Computed values

With PET-OMat-S (machine-learned potential), we obtain for Ba2La2InGa3Al4 [I4mm] a single-crystal elastic constant C44 of 16.54 GPa, a ν_VRH of 0.255, a v_L (polycrystal) of 3.265 km/s, a v_t (polycrystal) of 1.872 km/s and an elastic-constant Debye temperature T_D of 205.1 K.
With r2SCAN, we obtain for Ag2Ni3Sn2 [R-3m] a resistivity ρ at 300 K of 13 μΩ cm.
With HSE06, we obtain for Rb3NaAuICl2 [Pm] a calculated minimum direct energy gap of 3.842 eV.
With rSCAN, we obtain for Pb2SnS2Te [P-3m1] a calculated energy gap of 0.4 eV.
With PBEsol+SOC, we obtain for CaCoMnGe2 [I-4m2] (+1.5% biaxial strain parallel to (001)) a magnetic moment of 0.4 μB/atom.
Experiment gives Al4CO4 (Cmc21) a = 5.76, b = 8.537, c = 9.121 Å (diffraction, on the paper's own axes). With r2SCAN, we obtain for Al4CO4 [Cmc21] (+0.5% biaxial strain in the (001) plane) a lattice constant a of 5.767 Å, a cell length b of 8.581 Å, a cell length c of 9.056 Å, a density of 2.726 g/cm3, an average nearest-neighbor distance ⟨d_NN⟩ of 1.803 Å and a shortest C–neighbor distance in the first coordination shell of 1.901 Å.
With PBEsol, we obtain for CsKGaInCl6 [R3] a cell volume per atom of 29 Å³/atom.
Calculations on TiPt2S3Se3 [Cm] (-1.5% biaxial strain in the (001) plane) with RS-DDH yield a calculated energy gap of 0.8 eV.
With r2SCAN, we obtain for ZnSiPSb [Cc] (-0.75% biaxial strain parallel to (001)) a cell volume per atom of 23 Å³/atom.
With MACE-MPA-0 (machine-learned potential), we obtain for MoAu5 [Cmmm] (remark: not the ground state; without LO-TO splitting) a maximum zone-center phonon frequency (no LO-TO splitting) of 143 cm⁻¹.
Calculations on Si5CGe4 [I-4m2] (pressure: 12 GPa) with PBEsol yield a cell volume per atom of 17 Å³/atom.
With HISS+SOC, we obtain for Rb2AuH5 [I4mm] (+1.2% biaxial strain parallel to (001)) a cell volume per atom of 20 Å³/atom.
With PBEsol, we obtain for Cs2PtCl2Br2 [Pmm2] (-2% biaxial strain parallel to (001)) an ε_s of 5.
Calculations on Ta4AlW5 [P4/mmm] (-1% biaxial strain parallel to (001)) with EAM (force field) yield a minimum optical phonon frequency ω_min at the Γ point (imaginary modes negative) of 48.08 cm⁻¹.
Calculations on ZnCd5S2Te4 [P3m1] with PET-MAD-S 1.6 (machine-learned potential) yield a cell volume per atom of 31 Å³/atom.
Calculations on TaIrPtNi [Pmmm] with MACE-MPA-0 (machine-learned potential) yield a K_0 of 297 GPa.